PbGeSi4N8 (No. 160) by PET-OMAD-S (machine-learned potential) (remark: without LO-TO splitting) -> top zone-centre optical mode 858 cm-1
Ga4TeSe2S (No. 156), (0001) in-plane biaxial strain of -3.6% by RPBE+D3 -> computed E_g (direct) 0.656 eV
TiMg2SiO6 (No. 146), pressurized to 6 GPa by LDA -> computed bandgap 3.40 eV
SnPbSSe (P3m1), on the lattice of ZnPbSSe by rev-vdW-DF2 -> N(E) within ~0.2 eV of E_F 0.209 states/eV per atom, avg. Fermi velocity v_F 3.641 10⁵ m/s
ScGaLu2O6 (No. 187) by LDA -> cell volume per atom 12.1 A^3/atom
ordered Mg0.2Zn0.8S (No. 160) by PET-OMat-S (machine-learned potential) -> Hill shear modulus 29.40 GPa, Hill-averaged Young's modulus 76.83 GPa, Poisson's ratio (Hill) 0.307, longitudinal acoustic velocity (polycrystalline average) 5.437 km s⁻¹, speed of sound (shear waves, polycrystal) 2.871 km s⁻¹, Θ_D (elastic) 347.6 K
BiNaS2 (No. 166) by HSE06@PBE -> computed bandgap 2.12 eV; vs experimental value: BiNaS2 (alloy, Fm-3m): band gap 1.4 eV (nanostructure, optical absorption)
Ta2NbWMo2 (Cmm2) by PBEsol -> cell volume per atom 16.4 A^3/atom